hexagonal Sc₃GeN₂ (space group P6₃/mmc), point defect Hᵢ / r2SCAN / H binding energy (one added atom): -0.44 eV / partial atomic volume of a single added H atom: 1.2 Å^3 / difference in total cell magnetic moment (with minus without one interstitial H atom): 0.00 μ_B
triclinic Ca₃CoFe₁₂Ti₁₆O₄₈ (space group P1) / r2SCAN+U / max. atomic moment: 3.43 μ_B / net magnetization: 0.63 T / energy of the lowest non-ferromagnetic order relative to the ferromagnetic state: -3 meV per magnetic atom
B4 magnesium selenide / HSE06 / calculated Eg: 3.60 eV; vs measured: MgSe (zinc blende, F-43m): band gap 4.05 eV (300 K)
BiIn2Se4I (space group Pnma), interstitial Au / the study of a defect in DD-RSH-CAM (with r2SCAN+rVV10's lattice and size correction) / deepest defect level from the nearest band edge (DD-RSH-CAM): 0.46 eV
hexagonal YGa₃ (space group P6₃/mmc) / r2SCAN / incompressibility: 78 GPa
triclinic YCr₈Ti₇F₄₈ (space group P1̄) / r2SCAN+U (remark: the magnetic order is undecided) / net magnetic moment μ: 0.48 Bohr magnetons per atom
Ba15CaO4F24 (space group Cm) / r2SCAN / mass density: 4.70 g/cm³ / E_compound − E_competing phases: 48 meV per atom / energy of cohesion: 5.38 eV atom⁻¹
trigonal BaCd₂Sb₂ (space group P3̄m1) / r2SCAN+rVV10 / incompressibility: 43 GPa
orthorhombic cesium stannate (space group Cmcm) / HSE06 / calculated Eg: 4.22 eV
monoclinic Cd₂Si₂As₃P (space group C2) / r2SCAN+rVV10 / enthalpy of formation: -0.21 eV atom⁻¹
orthorhombic La₃GaO₆ (space group Cmc2₁), point defect Feᵢ / the study of a defect (r2SCAN, against HSE06's band edges) / ΔHf of the defect at EF = E_VBM + Eg/2 in its most favorable growth limit: 2.20 eV / midgap interstitial formation energy E_form relative to the elemental phase: 2.20 eV
tetragonal copper magnesium tin selenide (space group I4̄2m) / r2SCAN / r2SCAN electronic dielectric constant: 10.83
cubic CrIr₃ (space group Pm3̄m) / r2SCAN / Wulff shape elongation: 1 / equilibrium crystal shape (ECS) flatness: 1 / fraction of the Wulff shape covered by the predominant {hkl} family: 55 % / mean specific surface energy of the Wulff polyhedron: 2.842 J/m^2 / E_form (5 nm NP): 0.063 eV atom⁻¹ / equilibrium morphology sphericity: 0.94
tetragonal ZnBeO₂ (space group I4̄2d) / HSE06 / calculated Eg: 4.60 eV
monoclinic Ca₂Pt₂Ge (space group C2/c), (110) surface / r2SCAN / work function Φ: 2.41 eV
rhombohedral GdScO₂ (space group R3̄m) / r2SCAN / mass density: 5.59 g/cm³ / E_compound − E_competing phases: 100 meV per atom / energy of cohesion: 6.51 eV atom⁻¹
trigonal manganese(II) chloride (space group P3̄m1) / r2SCAN / average volume per atom: 23.9 Å³ per atom
Ag24Mg7ScF48 (space group P-1) / r2SCAN (remark: the magnetic order is undecided) / net magnetic moment μ: 0.09 Bohr magnetons per atom
Sc6TeSe3 (space group P21/m) / r2SCAN / incompressibility: 73 GPa
monoclinic NaSnO(AsO₄) (space group C2/c) / HSE06 / calculated Eg: 4.24 eV
aluminum nitride / HSE06+D3 / average volume per atom: 10.1 Å³ per atom; vs measured: volume 10.43 Å³/atom (diffraction)
orthorhombic Rh₁₆TaW₇O₄₈ (space group Fmmm) / r2SCAN / enthalpy of formation: -1.57 eV atom⁻¹
rock-salt hafnium nitride (space group Fm3̄m), (100) surface / RPBE / adsorption energy of atomic hydrogen at the GGA-RPBE level: -0.414 eV
ZnAl2O4 spinel (space group Fd-3m) / evGW0 from r2SCAN / minimum direct band gap (evGW0): 7.61 eV